First-principles data

compound & symmetry & experiment & method & result \\
\hline
KCaAs & P6_3/mmc, #194 & - & r2SCAN+rVV10 & formation energy -0.96 eV per atom \\
ilmenite-type NaNbO3 & R-3 & NaNbO3 (Pbcm): smallest direct gap 4.45 eV (295 K, spectroscopic ellipsometry), density 4.57 g/cm³ (theoretical (X-ray) density) & DFT-HSE06 & calculated least direct gap 5.77 eV; density 4.23 g/cm³; energy above competing phases -61 meV/atom \\
Mn2CoNi2 & I4/mmm, #139 & - & DFT-r2SCAN & magnetic moment 2.02 μB per atom \\
Rb2NaNiCl6 & Fm-3m & - & r2SCAN+rVV10 & magnetic moment 0.10 μB per atom \\